DFT results

crystal; symmetry; system; theory; remark; result; experiment
ZnAs; Pbca; -; PBEsol; -; volume 19 Å³ per atom; volume = 19.46 Å³/atom (100 K, diffraction)
LaIn3; Pm-3m; -; rev-vdW-DF2; -; formation energy -0.5 eV per atom; formation enthalpy = -209 kJ/mol (AuCu3 type, 298 K, calorimetry)
perovskite potassium nickel trifluoride; Pm-3m; -; revPBE+D3; -; spin moment of Ni 1.57 μB; ordered moment = 1.9 μB (perovskite, for Ni, neutron diffraction)
orthorhombic bismuth tantalate; -; on the r2SCAN structure; an optimally tuned hybrid with spin-orbit coupling; -; theoretical least direct gap 4.58 eV; BiTaO4 (P-1): band gap = 2.77 eV (powder, UV-visible diffuse reflectance)
CrSb2 (chromium diantimonide); Pnnm; -; SCAN; -; formation energy 0.0 eV per atom; -
BaMn2As2 (barium manganese arsenide); I4/mmm; -; vdW-DF2; -; volume 25 Å³ per atom; -
Ba2V2Te2O11; P21/m; -; HSE06; -; formation energy -2.2 eV per atom; -
SrIn2O4 (strontium indate); Pnma; -; vdW-DF-cx; -; formation energy -2.1 eV per atom; -
Na3VB6O13; P212121; -; optB88-vdW; -; formation energy -2.6 eV per atom; -
Cs2Ag2TiS4; P42/mcm; on the r2SCAN+rVV10 structure; DD-r2SCANH with spin-orbit coupling; -; theoretical least direct gap 3.54 eV; -
FeB-type zirconium monosilicide; -; -; r2SCANh; -; volume 18 Å³ per atom; volume = 17.41 Å³/atom (diffraction)
mullite-type Bi2Ga4O9; -; -; r2SCAN+D3; -; "isotropic shear modulus 58.2 GPa; isotropic Young's modulus 148 GPa; isotropic Poisson's ratio 0.269; elastic constant C11 145 GPa; elastic constant C12 80.7 GPa; elastic constant C13 63.0 GPa"; -
Ru2Ge3; P-4c2; -; PBE; -; formation energy -0.3 eV per atom; -
tetragonal WSi2; I4/mmm; -; LAK; -; formation energy -0.2 eV per atom; formation enthalpy = -92.9 kJ/mol, or -0.321 eV/atom (tetragonal)
double perovskite Ca2AlTaO6; -; -; r2SCANh; of the electrons alone, at long wavelengths; "refractive index 1.96; birefringence 0.0129"; -
PbTaSe2; P-6m2; -; revTPSS; -; "lattice constant a 3.430 Å; lattice constant c 9.412 Å"; a = 3.44, c = 9.35 Å (diffraction)
eitelite Na2Mg(CO3)2; -; -; r2SCAN+D4; -; "isotropic shear modulus 43.0 GPa; isotropic Young's modulus 109 GPa; isotropic Poisson's ratio 0.267; elastic constant C11 189 GPa; elastic constant C12 49.4 GPa; elastic constant C13 35.4 GPa"; -
cubic Laves phase NdPt2; -; -; HSEsol; -; volume 19 Å³ per atom; volume = 18.98 Å³/atom (diffraction)
skutterudite CeOs4P12; -; -; HSEsol; in its own antiferromagnetic order; net magnetic moment 0.0 μB per atom; -
MgS (magnesium sulfide); F-43m; -; PBE; -; formation energy -1.4 eV per atom; MgS (Fm-3m): formation enthalpy = -346 kJ/mol (298.15 K)
α-manganese sulfate; -; -; B3LYP; -; volume 13 Å³ per atom; volume = 12.09 Å³/atom (diffraction)
CsNbB2O6; Pmn21; -; r2SCAN; -; formation energy -2.7 eV per atom; -
spinel mercury indium sulfide; -; -; PBEsol; -; lattice constant a 10.873 Å; a = 10.812 Å (spinel)
tetragonal cerium dicarbide; -; -; OFR2; -; "lattice constant a 3.732 Å; lattice constant c 6.274 Å"; a = 3.87, c = 6.48 Å (C11, CaC2 type)
ZrSnS3; Pnma; -; PBE0; -; highest phonon at Γ with LO-TO splitting 344 cm⁻¹; -
wurtzite ZnS; P63mc; -; HSE06; -; theoretical least direct gap 3.35 eV; band gap = 3.89 eV (2H)
terbium iron garnet (Tb3Fe5O12); -; -; PBEsol; 4f moments left out; spin moment of Fe 3.43 μB; -
B2 ScAl; Pm-3m; -; r2SCAN; -; volume 19 Å³ per atom; -
delta′-LiAl3; Pm-3m; -; LAK; -; "isotropic shear modulus 54.9 GPa; isotropic Young's modulus 133 GPa; isotropic Poisson's ratio 0.212; elastic constant C11 162 GPa; elastic constant C12 34.9 GPa; elastic constant C13 34.9 GPa"; -
Ba(N3)2 (barium azide); P21/m; on the r2SCAN+rVV10 structure; r2SCAN; -; electronic permittivity 2.98; -
B2 cobalt aluminide; -; -; RPBE; -; "isotropic shear modulus 113 GPa; isotropic Young's modulus 278 GPa; isotropic Poisson's ratio 0.227; elastic constant C11 286 GPa; elastic constant C12 112 GPa; elastic constant C13 112 GPa"; Young's modulus = 294 GPa (B2)
rock salt holmium nitride; -; -; r2SCAN+D3; -; volume 14 Å³ per atom; volume = 14.44 Å³/atom (diffraction)